Simulation summary

With SevenNet-0 (machine-learned potential), we obtain for La<sub>2</sub>Ni<sub>4</sub>Zn<sub>3</sub>Ge<sub>3</sub> (P6/mmm, hexagonal) (-2.4% equibiaxial strain in (0001)) a volume of 16.6 Å³ per atom.
Calculations on TaAgAl<sub>2</sub> (I4/mmm, tetragonal) (lattice parameters set to TaNiAl<sub>2</sub> values) with WC yield a calculated band gap of 0.00 eV.
Calculations on MgLa<sub>4</sub>Co (F-43m, cubic) with DFT (PBE) yield a formation energy of -0.12 eV per atom.
Calculations on Ti<sub>2</sub>CdPb (I4/mmm, tetragonal) with PET-OMAD-S (machine-learned potential) yield a bulk modulus of 96 GPa.
With DFT-LDA, we obtain for osbornite (titanium(III) nitride) (+0.75% equibiaxial strain in (001)) a density of states within about 0.2 eV of the Fermi level of 0.400 states/eV per atom, a mean Fermi velocity of 7.345 10⁵ m/s, an energy relative to the unstrained cell of 2.420 meV/atom and a mean in-plane stress, positive in tension of 5.356 GPa.
With DFT (PBEsol), we obtain for NbRu (P4/mmm) (-1% uniaxial strain along [110]) a mean transverse strain of 0.402 %.
With DFT (PBE), we obtain for a sheet of SnO an electron affinity of 2.37 eV.
Calculations on ordered W<sub>0.5</sub>Mo<sub>0.5</sub>N (Pnnm, orthorhombic) with DFT (PBEsol) (remark: doubtful: the cells may differ in a second way, such as a distortion that only some of them made, so their differences needn't come from the stated change) yield a density of 12.97 g/cm³ and a mean distance to the nearest neighbour of 2.161 Å.
As measured, CeIr5 (P6/mmm) at ambient pressure has a volume of 17.43 Å³/atom (diffraction). Calculations on CeIr5 (P6/mmm) (at 20 GPa) with DFT (PBEsol) yield a volume of 16.0 Å³ per atom.
Calculations on LiBiO<sub>3</sub> (lithium bismuthate) (R-3c, rhombohedral) with revTPSS yield a volume of 12.2 Å³ per atom.
Calculations on h-boron nitride (P6<sub>3</sub>/mmc, hexagonal) (-0.5% equibiaxial strain in (0001)) with DFT-LDA yield an energy relative to the unstrained cell of 1.613 meV/atom and a mean in-plane stress, positive in tension of -5.805 GPa.
Calculations on ZrMoN<sub>2</sub> (P-6m2, hexagonal) (-0.75% equibiaxial strain in (0001)) with PET-MAD-S 1.6 (machine-learned potential) yield a volume of 11.0 Å³ per atom.
With PBEsol+SOC, we obtain for a sheet of NbTe<sub>2</sub> (niobium(IV) telluride) (biaxial strain ε<sub>∥</sub> = +2.4%) a density of states within about 0.2 eV of the Fermi level of 1.018 states/eV per atom.
Calculations on a sheet of GeBi<sub>2</sub>Te<sub>4</sub> with hybrid DFT (HSE06) yield a calculated band gap of 1.38 eV.
Calculations on ordered SnS<sub>1.25</sub>Se<sub>0.75</sub> (Cm, monoclinic) with PET-OMat-S (machine-learned potential) yield a lowest optical phonon at the zone centre (negative if imaginary) of 57.52 cm⁻¹.
Calculations on KLiNb<sub>2</sub>Se<sub>4</sub> (P-3m1, trigonal) with DFT (PBEsol) yield a formation energy of -1.09 eV per atom.
Calculations on tetragonal barium metatitanate (-3% uniaxial deformation along [001]) with SevenNet-0 (machine-learned potential) yield an energy relative to the unstrained cell of 2.071 meV/atom and a uniaxial stress, positive in tension of -1.703 GPa.
Calculations on Co<sub>2</sub>Al (P-3m1, trigonal) with DFT (r2SCAN) yield a net magnetic moment of 0.96 μB per atom.
With optB88-vdW, we obtain for Re (Fm-3m) a density of states within about 0.2 eV of the Fermi level of 0.891 states/eV per atom, a mean Fermi velocity of 7.310 10⁵ m/s, a Drude plasma energy (mean over directions) of 9.652 eV and a resistivity times mean free path, ρλ (mean over directions) of 4.357 10⁻¹⁶ Ω m².
Calculations on ordered Si<sub>0.5</sub>Ge<sub>0.5</sub> (P-6m2, hexagonal) (+2% uniaxial deformation along [11-20]) with GFN1-xTB (tight binding) yield a lowest optical phonon at the zone centre (negative if imaginary) of 62.63 cm⁻¹.
With DFT (PBE), we obtain for Pb<sub>8</sub>S<sub>2</sub>Se<sub>3</sub>Te<sub>3</sub> (Pmm2, orthorhombic) (+1% uniaxial deformation along [001]) a lattice constant a of 4.445 Å, a lattice constant b of 8.890 Å, a lattice constant c of 13.05 Å, a density of 7.539 g/cm³, a mean distance to the nearest neighbour of 2.974 Å and a shortest distance from Te to its first shell of neighbours of 3.097 Å.
Calculations on CsCl-type RuSi (Pm-3m) (+2% biaxial strain in the (001) plane) with DFT (PBEsol) yield a density of states within about 0.2 eV of the Fermi level of 0.128 states/eV per atom, an energy relative to the unstrained cell of 16.76 meV/atom and a mean in-plane stress, positive in tension of 10.99 GPa.
With PBE+U, we obtain for Mg2CoTa2O8 (C2/c) a largest spin moment on one atom of 2.740 μB.
With DFT-LDA, we obtain for ScGe2SbTe5 (P3m1) a hole mass (harmonic mean over directions) of 0.142 m_e.
As measured, HfO2 (P21/c) has a volume of 11.53 Å³/atom (diffraction). With rev-vdW-DF2, we obtain for rutile HfO2 (P42/mnm) a volume of 12.3 Å³ per atom.
Calculations on Hf<sub>2</sub>ZrTaO<sub>8</sub> (Amm2, orthorhombic) with MACE-MPA-0 (machine-learned potential) yield a lowest optical phonon at the zone centre (negative if imaginary) of -86.66 cm⁻¹.
With PBE+U, we obtain for LiNi<sub>3</sub>AlO<sub>5</sub> (C2/m, monoclinic) a lattice constant a of 5.067 Å, a lattice constant b of 14.58 Å, a lattice constant c of 5.147 Å and a β of the conventional cell of 110.5 °.
Calculations on Ni2BiAsO6 (Cmcm) with PBE+U yield a lattice constant a of 7.917 Å, a lattice constant b of 12.32 Å and a lattice constant c of 5.441 Å.
Calculations on YHf<sub>2</sub>Zr (P-6m2, hexagonal) (external pressure of 0.5 GPa) with DFT (PBE) yield a density of states within about 0.2 eV of the Fermi level of 0.904 states/eV per atom and a mean Fermi velocity of 2.698 10⁵ m/s.
Calculations on AuLi<sub>3</sub>Se<sub>2</sub> (Cmme, orthorhombic) with PET-OMat-S (machine-learned potential) yield a formation energy of -0.81 eV per atom.
Calculations on GeSnBr<sub>2</sub>I<sub>2</sub> (R3m, rhombohedral) (+2.4% strain along the [1-100] axis, no transverse cell relaxation) with DFT (PBE) yield a mean electron effective mass of 0.38 electron masses.
With PET-OMat-S (machine-learned potential), we obtain for Au<sub>4</sub>VO<sub>4</sub> (I-42m, tetragonal) a volume of 15.8 Å³ per atom.